DFT results

AgLiO₄Rb₂Th [#8] by DFT-LDA → formation energy per atom -2.28 eV per atom
La₂SbTe [#160] by r2SCAN meta-GGA → phonon-limited in-plane resistivity ρab at 300 K 55.72 μΩ cm, phonon-induced electrical resistivity in the c direction at 300 K 120.5 μΩ cm, electron-phonon coupling parameter 0.374, conduction-electron mean free path at 300 K 4.042 nm
MnRh₂Ta [#123] by GGA-PBEsol → elastic modulus C12 158.2 GPa, elastic modulus C13 202.8 GPa, elastic modulus C33 420.9 GPa, elastic modulus C44 156.5 GPa, maximum atom-resolved spin moment 2.351 Bohr magnetons, Voigt-Reuss-Hill Poisson ratio ν_VRH 0.283
LiZnAsO4 [I-4] by SevenNet-l3i5+D3(BJ) (machine-learned potential) → G_VRH 20.56 GPa, Hill Young's modulus EH 55.09 GPa, elastic modulus C11 73.45 GPa, elastic modulus C12 41.53 GPa, elastic modulus C13 53.77 GPa, elastic modulus C33 74.62 GPa
Ga₃In₂N₅ [#44] by r2SCAN meta-GGA (remark: without LO-TO splitting) → highest-frequency Γ mode without LO–TO splitting 676 cm^-1
GeSiTi₂W₂ [#99] by DFT-LDA → formation energy per atom -0.40 eV per atom
Ca3GeO [Imma], +1.5% biaxial strain in the (001) plane by r2SCAN meta-GGA → atomic volume 21.3 Å³/atom [expt.: unstrained Ca3GeO (Pm-3m): volume = 21.14 Å³/atom (diffraction)]
PbFe2S4 [I4/m] by GGA-PBEsol (remark: doubtful: the gap is so narrow that the bands may be inverted) → electron band mass 1.52 m_e
strontium peroxide [#15] by PET-OMAD-S (machine-learned potential) → lattice thermal conductivity at 300 K, averaged over x, y and z 5.353 W/(m·K), isotopically pure lattice thermal conductivity κ_pure at 300 K, averaged over x, y and z 5.364 W/(m·K)
CaNi₂Si [#194] by r2SCAN meta-GGA → calculated density 4.610 g/cm³, mean nearest-neighbor separation 2.447 Å, unit cell dimension a 3.963 Å, c lattice constant 9.829 Å, average Ca-site bond length (8 nearest neighbors) 3.028 Å [expt.: a = 4.004, c = 9.886 Å]
Li₂Se₃Si [#44] by HSE12+SOC → theoretical Eg (direct) 2.111 eV
Cl₆CsIrNaRb [#216] by GGA-PBEsol → atomic volume 26.1 Å³/atom
Ge₄SiSn [#156] by PET-OMAD-S (machine-learned potential) (remark: without LO-TO splitting) → highest-frequency Γ mode without LO–TO splitting 370 cm^-1
AsGa₇P₂Sb₄ [#160] by mBEEF (remark: doubtful: it includes the strain energy of another functional's geometry) → formation energy per atom -0.23 eV per atom
L21 Cu₂InSc, -1% equibiaxial strain in (001) by CHGNet 0.3.0 (machine-learned potential) (remark: without LO-TO splitting) → highest-frequency Γ mode without LO–TO splitting 157 cm^-1
Al₂Ti [#65], -1% equibiaxial strain in (100) by PET-MAD-S 1.6 (machine-learned potential) → atomic volume 15.5 Å³/atom [expt.: unstrained Al2Ti (Cmmm): volume = 16.09 Å³/atom (diffraction)]
ZrWNb2N4 [P3m1] by GGA-PBEsol → formation energy per atom -1.15 eV per atom
Ag₂Au₂O₄PbSn [#5], -0.5% equibiaxial strain in (001) by GGA-PBEsol (remark: without LO-TO splitting) → highest-frequency Γ mode without LO–TO splitting 536 cm^-1
InGaSTe2 [Cc] by r2SCAN meta-GGA → shortest Te–X distance (X in the first shell) 2.651 Å, distance from Te to its farthest first-shell neighbor 2.860 Å
GaAlN2 [R3m], +2% biaxial strain in the (10-10) plane by GGA-PBEsol → strain energy 10.52 meV/atom, mean in-plane stress σ∥ (positive = tensile) 7.532 GPa
Ag₄ScZr₃ [#107] by r2SCAN meta-GGA → atomic volume 20.0 Å³/atom
MgPb₂S₃ [#71] by r2SCAN meta-GGA (remark: doubtful) → harmonic mean of the directional hole effective masses 0.420 m_e
Bi₄O₇ [#2], -1.5% equibiaxial strain in (100) by r2SCAN meta-GGA → atomic volume 15.3 Å³/atom [expt.: unstrained Bi4O7 (P-1): volume = 15.47 Å³/atom (diffraction)]
CoPt [#129], in the unit cell of RuPt by r2SCAN meta-GGA → magnetic moment per atom 1.15 μ_B/atom [expt.: unstrained CoPt (tetragonal, P4/mmm): saturation moment per atom = 1.18 μB (low temperature)]
MgZnO2 [Pmmn], -1.5% biaxial strain in the (100) plane by WC → theoretical Eg (direct) 3.108 eV [expt.: MgZnO2 (alloy, P63mc): band gap = 4.5 eV (film)]
Rh₃Ru [#221] by r2SCAN meta-GGA → atomic volume 13.7 Å³/atom
CdNSY [#166] by r²SCAN+D3(BJ) → calculated density 5.300 g/cm³, mean nearest-neighbor separation 2.457 Å, unit cell dimension a 3.828 Å, c lattice constant 36.64 Å, average Cd-site bond length (4 nearest neighbors) 2.395 Å
Pd₂Ta [#139] by WC → formation energy per atom -0.46 eV per atom
LiPRuZr [#216] by GGA-PBEsol → atomic volume 13.8 Å³/atom
Cd₂HgMgSe₄ [#156], in the unit cell of MgCd₂HgS₄ by HISS+SOC → theoretical Eg (direct) 1.714 eV
CMn₄N [#43] by r²SCAN+rVV10 → magnetic moment per atom 1.73 μ_B/atom
Si₇Sn [#8] by PET-OMat-S (machine-learned potential) → atomic volume 22.0 Å³/atom